Calculated properties

According to LAK, Rb2CuCl4 in Cmce has a local spin moment on Cu of 0.63 μB.
According to B3LYP, BaZnP2O7 in P-1 has an average volume per atom of 14.0 Å³ per atom. In the lab, BaZnP2O7 (P-1) shows a volume of 13.01 Å³/atom (diffraction).